First-principles data

formula	space group	case	theory	remark	E_vac − E_VBM [eV]	measured
(010)-oriented orthorhombic MgSiN2 surface	-	9.7 Å thick film	HSE06@PBE	-	6.42	-
(11-20)-oriented trigonal CsRbSnF6 surface	P3m1	12.4 Å thick film	PBE	-	8.00	-
InTe	-	sheet	PBE0@PBE	-	6.06	-
HfPtS2Se2	Pm	sheet, 1 layer	HSE06@PBE	doubtful	6.20	-
AlN	F-43m	(110) surface, 9.3 Å film	HSE06@PBE	-	6.64	AlN (P63mc): ionisation energy = 9.5 eV (air-exposed epitaxial film, unchanged after sputter and anneal, synchrotron ARUPS)
2H ε-GaSe	-	two-dimensional crystal, layer count 1	rev-vdW-DF2	-	6.01	GaSe (P-6m2): ionisation energy = 5.4 eV (ultraviolet photoemission in ultrahigh vacuum)
monoclinic Ge5SiP6	Cm	two-dimensional crystal, layer count 1	PBE+D3	-	5.90	-
CdZn3S4	-	film, in (11-20) orientation,, ≈8-Å-thick layer, indices in the ordered crystal's lattice basis	PBE	-	6.18	-
BN	-	two-dimensional crystal	HSE06	-	6.58	-
BiSb5Se9	-	sheet	PBEsol	-	5.47	-
Sn2SSe3	Pc	sheet, 2 layers	HSE06@PBE	doubtful	6.47	-
rhombohedral Sb2STe2	R3m	two-dimensional crystal, layer count 2	PBE+D3(BJ)	doubtful	5.67	-
TlInSe2	I4/mcm	(101) surface, 5.1 Å film	LDA	-	5.48	-
WMoO6	Pm	sheet, 1 layer	r2SCAN	doubtful	9.08	-
monoclinic Sn2GeSe6	C2/m	two-dimensional crystal, layer count 1	revTPSS	-	5.89	-
ScAlN2	P4/mmm	(110) surface, 8.6 Å film	PBEsol	-	3.66	-
HfO2	Pbca	(001) surface, 5.0 Å film	HSE06@PBE	-	8.50	-
HfZrSn2S8	Pm	sheet, 1 layer	rev-vdW-DF2	-	6.76	-
GeBiSbTe4	-	sheet	PBE	-	5.09	-
ZrO2	-	film, in (100) orientation,, approximately 9 Å thick, with Ti on the outermost Zr sites	BLYP	-	5.88	-
LuYO3	P3m1	(11-20) surface, 3.6 Å film	BLYP	-	4.58	-
InAlSeTe	P3m1	sheet, 3 layers	rev-vdW-DF2	doubtful	5.58	-
(001)-oriented rutile GeO2 surface	P4_2/mnm	8.7 Å thick film	SCAN	-	7.45	-
monoclinic SnPtS2Se2	C2/m	two-dimensional crystal, layer count 2	rev-vdW-DF2	-	5.47	-
rhombohedral In2SeS	R3m	two-dimensional crystal, layer count 2	LDA	doubtful	6.20	-
zinc-blende GaAs	F-43m	(110) surface, 12.1 Å film	vdW-DF-C09	-	4.88	ionisation energy = 5.5 eV (zinc blende, single crystal, (110) face, cleaved in UHV)
(100)-oriented tetragonal Cd5Se2Te3 surface	I-4m2	9.0 Å thick film	PBEsol	-	5.36	-
(100)-oriented tetragonal HgMg4Te5 surface	I-4	5.1 Å thick film	PBEsol	-	5.60	-
Si2GeSn	R3m	(11-20) surface, 8.2 Å film, hydrogen-capped	revPBE	-	4.52	-
alpha-cristobalite SiO2	P43212	(001) surface, 5.2 Å film	LDA	-	7.87	SiO2 (amorphous): ionisation energy = 9.4 eV
trigonal TiSSe	P-3m1	two-dimensional crystal, layer count 3	LDA	doubtful: the reference from which the result counts may be unsound	6.11	-
(010)-oriented orthorhombic Sc3In2N5 surface	Immm	4.6 Å thick film	PBEsol	-	4.15	-